Q: What does DFT (PBEsol) give for MgNiO2 in Pmmm?
A: The ρ is 5.327 g/cc, the average nearest-neighbor distance is 2.074 angstrom, the unit-cell edge length a is 2.937 angstrom, the b-axis lattice constant is 2.942 angstrom, the unit cell dimension c is 4.148 angstrom and the average of the 6 shortest interatomic distances from the Ni site is 2.077 angstrom.

Task: estimate the DFT (PBEsol) result for Cu3Ag3In2 in R-3m (-3% biaxial strain in the (10-10) plane).
Answer: average in-plane stress (σ_xx + σ_yy)/2 (tensile > 0) -5.071 GPa

Task: estimate the MACE-MPA-0 (machine-learned potential) result for Ga4AlAs5 in I-4 (+1.5% biaxial strain in the (001) plane, other dimensions held) (remark: without LO-TO splitting).
Answer: ω_max(Γ) 311 cm^-1

Task: estimate the SCAN+rVV10 result for Y2Sc2InN5 in Imm2.
Answer: 50th-percentile optical transition energy 5.319 eV

Q: What does HSE06 hybrid DFT give for RbB3S5 in P1 (remark: doubtful)?
A: The directional harmonic mean hole mass ⟨1/m_h*⟩⁻¹ is 3.068 m_0.

Task: estimate the PET-MAD-S 1.6 (machine-learned potential) result for Ga2AlSb2As in C222_1.
Answer: G_VRH 32.77 GPa, aggregate Young's modulus Y (VRH) 82.07 GPa, Poisson's ratio (Voigt–Reuss–Hill average) 0.252, empirical-model Hv 4.948 GPa, polycrystalline longitudinal sound velocity 4.447 km s⁻¹ and transverse sound velocity v_t of the polycrystalline aggregate 2.560 km s⁻¹

Task: estimate the HSE03 result for perovskite rubidium calcium hydride (+2.4% biaxial strain in the (001) plane, other dimensions held).
Answer: computed band gap E_g 4.20 eV

Q: What does HSE06+D3 give for C5H5NO in P4_12_12 (at 6 GPa)?
A: The unit-cell edge length a is 5.258 angstrom, the unit cell dimension c is 12.81 angstrom, the ρ is 1.784 g/cc, the average nearest-neighbor distance is 1.113 angstrom, the distance from carbon to the closest atom in its first coordination shell is 1.074 angstrom and the largest C–ligand distance in the first coordination shell is 1.080 angstrom.
As measured, C5H5NO (P41212) at ambient pressure has a = 5.661, c = 13.625 Å (295 K, diffraction).

Task: estimate the HSE06 hybrid DFT result for BaAuGe3 in I4mm (remark: doubtful: it includes the strain energy of another functional's geometry).
Answer: ΔH_f -0.45 eV/atom

Task: estimate the HSE06 hybrid DFT result for inverse perovskite Sr3GeO in Pnma (+1.5% biaxial strain in the (001) plane).
Answer: computed minimum vertical band gap 0.881 eV

Task: estimate the DFT (PBEsol) result for UCoGa5 in P4/mmm (+0.5% biaxial strain in the (001) plane).
Answer: electronic DOS in a window of about ±0.2 eV centered on the Fermi energy 0.629 states/eV per atom, elastic strain energy 0.558 meV per atom and average in-plane stress (σ_xx + σ_yy)/2 (tensile > 0) 1.118 GPa

Q: What does r2SCAN meta-GGA give for BeCd2Se2Te in P3m1?
A: The atomic volume is 26.8 Å³/atom.